DFT results

[r²SCAN+U] NiP4O11 (nickel ultraphosphate) [#14]: average volume per atom = 13 Å³/atom; vs experiment: volume = 12.85 Å³/atom (299 K, diffraction)
[DFT (r2SCAN)] Sr2PtSi3 [#191]: calculated electronic band gap = 0.0 eV
[AMSET without the carriers' screening of phonons (r²SCAN's bands fitted to HSE06's, with spin-orbit coupling)] Zn2SiSe4 [#121]: AMSET hole drift mobility at T = 600 K = 5 cm²/(V s), AMSET power factor S²σ at optimal hole doping at 600 K = 14.4 μW/(cm K²), Seebeck coefficient calculated with AMSET at 600 K and a hole concentration of 10¹⁹ cm⁻³ = 551 uV/K, dimensionless figure of merit at 600 K, optimized over hole concentration, for an assumed phonon thermal conductivity = 0.63, hole mobility μh at 600 K along the second-highest-mobility axis (AMSET) = 4 cm²/(V s), Fröhlich scattering rate for holes in the pristine material at 600 K = 239.5 per ps
[DFT (r2SCAN)] inverse spinel magnesium indium sulfide [#74]: crystal density = 4.07 g/cm3, signed distance to the hull of all other phases (positive above) = -7 meV/atom, E_coh per atom = 3.66 eV atom⁻¹; vs experiment: MgIn2S4 (spinel, Fd-3m): density = 4.132 g/cm³ (X-ray density)
[a photodiode's simulation (drift-diffusion, with HSE06's gap and carriers and r²SCAN+rVV10's spectrum)] LiBC [P63/mmc]: bandwidth-efficiency product = 0.00 GHz, photodiode quantum efficiency (QE) at 850 nm = 0.00 %
[strained cells' levels (r²SCAN, without spin-orbit coupling)] Te2Se3Br [P-1]: deformation potential constant for holes = 1.2 eV
[DFT (r2SCAN)] Lu2UO6 [Immm], (013) surface: surface energy per unit area = 1.0 J/m^2
[DFT (r2SCAN)] Ti3Pd2 [I4/mmm], no spin: average volume per atom = 16 Å³/atom
[r²SCAN+rVV10] HgGeS [#59]: crystal density = 7.11 g/cm3, signed distance to the hull of all other phases (positive above) = 83 meV/atom, E_coh per atom = 2.74 eV atom⁻¹, density of states at the Fermi level = 0.05 per eV per atom
[DFT (r2SCAN)] Bi2TiO5 [#36]: bulk modulus K = 40 GPa
[G₀W₀@r²SCAN] InSbTe3 [#160], start: r²SCAN: lowest direct QP gap from one-shot GW starting from r2SCAN = 0.88 eV, Eg,dir − Eg (G0W0 on r2SCAN) = 0.60 eV
[the bands' velocities (r²SCAN, with PBEsol's spin-orbit correction)] WReCoB2 [Imm2], spin-orbit: if heavy: plasma frequency ωp (r²SCAN, with any spin-orbit correction) = 3.39 eV